Simulation summary

PET-OMat-S+D3(BJ) (machine-learned potential) predicts that Al<sub>2</sub>AsP in P3m1 (ε<sub>biax</sub> = -1.2% in the (11-20) plane) has a strain energy of 3.055 meV/atom and a ⟨σ<sub>∥</sub>⟩ (tension positive) of -1.871 GPa.
GGA-PBEsol gives rock salt CNb (-1.2% strain applied along the [110] axis) a lowest optical phonon frequency at Γ (imaginary shown as negative) of 536.8 cm^-1, a total EPC strength λ of 0.788 and a mean free path l<sub>e</sub> of conduction electrons at 300 K of 4.217 nm. Experimentally, unstrained CNb (Fm-3m) has an electron–phonon coupling constant of 0.61.
LDA gives body-centered cubic Mo (ε<sub>biax</sub> = -0.8% in the (001) plane) a computed bandgap of 0.00 eV. Experimentally, unstrained Mo (Im-3m) has a band gap of 0 eV (a metal, no gap).
GGA-PBE gives Li in Im-3m (at 2 GPa) a second-order elastic constant C<sub>44</sub> of 12.20 GPa and a Voigt-Reuss-Hill Poisson ratio ν<sub>VRH</sub> of 0.396. As measured, Li (Im-3m) at ambient pressure has a C44 of 8.8 GPa (298 K, EBSD-coupled nanoindentation). As measured, Li (bcc, Im-3m) at ambient pressure has a Poisson's ratio of 0.36 (298 K).
GGA-PBEsol gives CN<sub>3</sub>Ti<sub>4</sub> in Pm-3m a volume per atom of 9.4 Å³ per atom.
GW (G₀W₀@PBE) gives rock-salt SrTe in Fm-3m (+2.4% biaxial strain in the (111) plane) a computed smallest direct gap of 3.603 eV. Experimentally, unstrained SrTe (Fm-3m) has a smallest direct gap of 3.6 eV (optical spectroscopy).
r²SCAN predicts that CrB-type BTa has a D(E) averaged from about 0.2 eV below to about 0.2 eV above E<sub>F</sub> of 0.195 states/eV per atom, a mean magnitude of the group velocity on the Fermi surface of 6.882 10⁵ m/s, an isotropically averaged Drude plasma energy of 5.167 eV and a bulk resistivity × MFP, directional mean of 14.32 10⁻¹⁶ Ω m².
GGA-PBEsol predicts that SiGe3O8 in Immm has a bulk modulus B of 245 GPa.
GGA-PBEsol gives LaNbS<sub>4</sub> in C2/c a lowest optical phonon frequency at Γ (imaginary shown as negative) of 65.93 cm^-1.
GGA-PBEsol gives γ-TiCu in P4/nmm a formation energy from the elements of -0.14 eV atom⁻¹. In the lab, it shows a formation enthalpy of -19.2 kJ/mol (powder, high-temperature calorimetry).
PBE0 predicts that AlB2N2P in P3m1 (-0.75% biaxial strain in the (0001) plane) has a computed bandgap of 1.40 eV.
PET-OMAD-S (machine-learned potential) gives AlBN2 in R3m a volume per atom of 8.2 Å³ per atom.
GGA-PBEsol predicts that CdMgTe<sub>2</sub> in P3m1 has a bulk modulus B of 39 GPa.
PET-MAD-S 1.6 (machine-learned potential) predicts that BInN<sub>2</sub> in P-4m2 has a lowest optical phonon frequency at Γ (imaginary shown as negative) of 243.3 cm^-1.
r²SCAN gives AlCu in P-6m2 an electrical resistivity at 300 K of 7.1 μΩ-cm. When AlCu (C2/m) is measured, the resistivity is 8.7 μΩ cm (295 K).
SCAN predicts that C<sub>4</sub>TaTi<sub>3</sub> in Pm-3m (remark: doubtful: it includes the strain energy of another functional's geometry) has a formation energy from the elements of -0.98 eV atom⁻¹.
GW (G₀W₀@PBEsol) predicts that zinc blende AsGa in F-43m (-1.5% strain applied along the [110] axis) has a computed bandgap of 1.28 eV. Experimentally, unstrained AsGa (F-43m) has a band gap of 1.43 eV (bulk).
HSE06@PBE gives alpha-B<sub>6</sub>O ((0001) in-plane biaxial strain of -3%, no out-of-plane cell relaxation) a computed bandgap of 3.00 eV.
GGA-PBEsol predicts that perovskite H<sub>3</sub>KMg has a modulus of rigidity (Hill average) of 33.76 GPa, a VRH Young's modulus of 77.71 GPa, a second-order elastic constant C<sub>11</sub> of 73.18 GPa, a second-order elastic constant C<sub>12</sub> of 19.07 GPa and a second-order elastic constant C<sub>44</sub> of 39.15 GPa.
GGA-PBE gives FK in Fm-3m (under 10 GPa pressure) (remark: without LO-TO splitting) a top zone-centre optical mode of 267 cm^-1. When FK (Fm-3m) at ambient pressure is measured, the highest zone-centre phonon is 185.8 cm⁻¹.
PET-OMat-S (machine-learned potential) predicts that AgCuGe<sub>2</sub> in P-3m1 has a bulk modulus B of 66 GPa.
r²SCAN gives RuAgPt2 in P3m1 a Debye temperature from elastic constants of 272.9 K.
rSCAN gives BeZnS2 in P3m1 (+1% uniaxial strain along [0001]) a hole conductivity effective mass (directional harmonic mean) of 0.568 m_e, a strain energy of 0.875 meV/atom and a longitudinal stress in uniaxial tension (+) or compression (−) of 1.770 GPa.
non-SCC DFTB (tight binding) predicts that w-BN in P6<sub>3</sub>mc (ε<sub>biax</sub> = +2% in the (10-10) plane) (remark: without LO-TO splitting) has a top zone-centre optical mode of 926 cm^-1. Experiment gives unstrained BN (hexagonal layered (h-BN), P63/mmc) a highest zone-centre phonon of 1365 cm⁻¹ (powder, Raman spectroscopy).
GGA-PBEsol gives zinc blende AlP ((001) in-plane biaxial strain of +3%, no out-of-plane cell relaxation) a ⟨d<sub>NN</sub>⟩ of 2.416 Å, a minimum first-shell coordination distance d<sub>min</sub> of P of 2.416 Å and a longest P bond length in the first coordination shell of 2.416 Å.
GW (G₀W₀@PBE) gives AlN<sub>2</sub>Sc in P3m1 a computed bandgap of 4.50 eV.
GGA-PBEsol predicts that hexagonal close-packed Mg (remark: without LO-TO splitting) has a top zone-centre optical mode of 256 cm^-1. Experimentally, it has a highest zone-centre phonon of 7.23 THz (hcp, 290 K, Γ3+ mode, from force-constant fit to measured phonon data).
PET-OMAD-S (machine-learned potential) predicts that B11 AgZr has a volume per atom of 19.4 Å³ per atom. Experimentally, it has a volume of 19.85 Å³/atom (diffraction).
GGA-PBE predicts that zinc-blende CdTe in F-43m has a computed smallest direct gap of 0.574 eV. In experiments on CdTe (F-43m), the band gap is 1.56 eV (zincblende, 300 K).
GGA-PBEsol gives δ-AlLiO<sub>2</sub> a mass per unit volume of 3.498 g/cc, a ⟨d<sub>NN</sub>⟩ of 1.901 Å, an a-axis length of 3.878 Å, a c-axis lattice parameter of 8.322 Å and a mean Al-site bond distance (CN = 6) of 1.928 Å. Experimentally, AlLiO2 (I41/amd) has a density of 3.51 g/cm³ (δ) and a = 3.887, c = 8.3 Å (powder, diffraction).
GGA-PBEsol predicts that LaAu2B2 in I4/mmm (on the lattice of LaCo2B2) has a ⟨d<sub>NN</sub>⟩ of 2.185 Å and a mean Au-site bond distance (CN = 4) of 2.454 Å.
PET-OMAD-S (machine-learned potential) predicts that LiSe<sub>2</sub>Y in R-3m has a modulus of rigidity (Hill average) of 27.24 GPa, a VRH Young's modulus of 67.40 GPa, a second-order elastic constant C<sub>11</sub> of 92.22 GPa, a second-order elastic constant C<sub>12</sub> of 23.56 GPa, a second-order elastic constant C<sub>13</sub> of 21.60 GPa and a second-order elastic constant C<sub>33</sub> of 70.07 GPa.